Simulation summary

[HISS] tetragonal Sn2ZnCdSb4 in No. 82: calculated band gap = 0.66 eV
[r²SCAN] monoclinic HgSn2PbTe4 in No. 10: calculated band gap = 0.00 eV
[HSE06+D3(BJ)] tetragonal Al2MgSe4 in No. 111: calculated band gap = 3.17 eV
[HSE] rock salt lead(II) selenide in No. 225, at 2 GPa: calculated band gap = 0.64 eV [experiment: PbSe (cubic, Fm-3m) at ambient pressure: band gap = 0.27 eV (300 K)]
[v2-sregTM] triclinic Mg6SO3Se2 in No. 1: calculated band gap = 1.95 eV
[r²SCAN] monoclinic Ga2SeTe2 in No. 9, -0.5% biaxial strain in the (010) plane: calculated band gap = 1.52 eV [experiment: unstrained Ga2SeTe2 (defect zincblende, vacancies without long-range order, F-43m): band gap = 1.27 eV (optical transmission and reflectance)]
[rMS-RPBEl] orthorhombic Mg2BaO3 in No. 71, at 4 GPa: calculated band gap = 3.52 eV
[HSE] cubic Li7P in No. 225: calculated band gap = 0.00 eV
[mBEEF] trigonal ScLiSTe in No. 156 (remark: doubtful: the cell isn't fully relaxed): calculated band gap = 1.44 eV
[SOGGA11-X] cubic Be4Se3O in No. 215, -1% uniaxial strain along [110]: calculated band gap = 4.37 eV
[GGA-PBEsol] tetragonal GaIn5Rh4Ru2 in No. 107, +3% uniaxial strain along [110], other dimensions held: calculated band gap = 0.00 eV
[HSE] Co2PtPdSi2 in P4mm, +2.25% uniaxial strain along [110], other dimensions held: calculated band gap = 0.00 eV